Calculated properties

TiCl3, sheet, +4% uniaxial strain along a shortest lattice vector, other dimensions held by GGA-PBEsol => net spin moment 0.25 Bohr magnetons per atom
PdNi2Co3FeMn (#12) by HSE => net spin moment 1.88 Bohr magnetons per atom
intermetallic FeRh4In5 (#123) by r²SCAN (remark: doubtful) => net spin moment 0.24 Bohr magnetons per atom
intermetallic Mn2Fe3Pt3 (#166) by r²SCAN (remark: not the ground state) => net spin moment 2.19 Bohr magnetons per atom
chromium ruthenium zinc nitride (CrRu2ZnN) (#123) by DFT-LDA => net spin moment 0.39 Bohr magnetons per atom
potassium titanium chloride (KTiCl3) (#194) by GGA-PBEsol (remark: doubtful) => net spin moment 0.23 Bohr magnetons per atom
bismuth nickelate (BiNiO3) (#74) by r²SCAN => net spin moment 0.20 Bohr magnetons per atom
magnesium manganese selenide (MgMnSe2) (#115), ε_biax = -1% in the (001) plane by HSE => net spin moment 1.25 Bohr magnetons per atom
uranium iron selenide (UFeSe3) (#63) by r²SCAN => net spin moment 0.80 Bohr magnetons per atom
cubic FeBaO3 (#221) by DFT-LDA => net spin moment 0.69 Bohr magnetons per atom; vs experimental value: saturation moment per atom = 0.7 μB (cubic perovskite, powder, in a saturating field, magnetisation)
potassium neptunium sulfide (KNp2S6) (#71) by r²SCAN => net spin moment 0.78 Bohr magnetons per atom
FeRuZn6 (Cmcm), +1.5% shear strain between [010] and [001] by r²SCAN => net spin moment 0.00 Bohr magnetons per atom
trimanganese silicide (Mn3Si) (#194), parallel spin configuration by DFT-LDA => net spin moment 0.50 Bohr magnetons per atom
UNi2B2C (I4/mmm), +2.25% uniaxial strain along [110] by GGA-PBEsol => net spin moment 0.00 Bohr magnetons per atom
BaCuSnF6 (C2) by HSE => net spin moment 0.11 Bohr magnetons per atom
iron palladium nickel silicide (Fe2Pd5Ni2Si) (#123) by PBEsol+SOC => net spin moment 0.85 Bohr magnetons per atom
intermetallic Co7Ag (#42) by GGA-PBEsol => net spin moment 1.39 Bohr magnetons per atom
Ir2RbCs3Cl2Br10 (#25), under 4 GPa pressure by HSE (remark: doubtful: the run may have ended in a false, metastable or unconverged electronic or spin state) => net spin moment 0.00 Bohr magnetons per atom
neptunium tribromide (NpBr3) (#176), ε_biax = +2.4% in the (0001) plane by GGA-PBEsol => net spin moment 1.00 Bohr magnetons per atom
NpI3, sheet by HSE => net spin moment 1.00 Bohr magnetons per atom
intermetallic Fe4Ir8In3Ga (#221), using the Fe4Co8In3Ga cell parameters by r²SCAN => net spin moment 1.10 Bohr magnetons per atom
L12 GaFe3 by GGA-PBEsol => net spin moment 1.74 Bohr magnetons per atom
Ga2PdCo2IrMn2 (#99) by BEEF-vdW => net spin moment 1.20 Bohr magnetons per atom
intermetallic MnFe3Co2Pt4 (#25), using the MnFe3Co2Ni4 cell parameters by GGA-PBEsol (remark: doubtful: the cells may be in different spin or electronic states, so their differences needn't come from the stated change) => net spin moment 0.45 Bohr magnetons per atom
V2OF5 (#5), ε_biax = -3.6% in the (001) plane by HSE => net spin moment 0.38 Bohr magnetons per atom
intermetallic Mo7Ni (#229), using the Ta7Ni cell parameters by r²SCAN => net spin moment 0.00 Bohr magnetons per atom
IrPO2F6 (#65) by DFT-LDA => net spin moment 0.20 Bohr magnetons per atom
intermetallic Rh3Co (#221), under uniaxial strain of +1.5% in the [110] direction by r²SCAN => net spin moment 0.94 Bohr magnetons per atom
Co3Al2 (P4/mmm) by DFT-LDA => net spin moment 0.39 Bohr magnetons per atom
Gd2CN2O2 (P-3m1), +0.8% biaxial strain in the (0001) plane by r²SCAN => net spin moment 2.00 Bohr magnetons per atom
SrBaTiVO6 (F-43m), on the lattice of SrBaZrVO6 by r²SCAN => net spin moment 0.10 Bohr magnetons per atom
intermetallic U2RhIn8 (#123) by HSE (remark: not the ground state) => net spin moment 0.53 Bohr magnetons per atom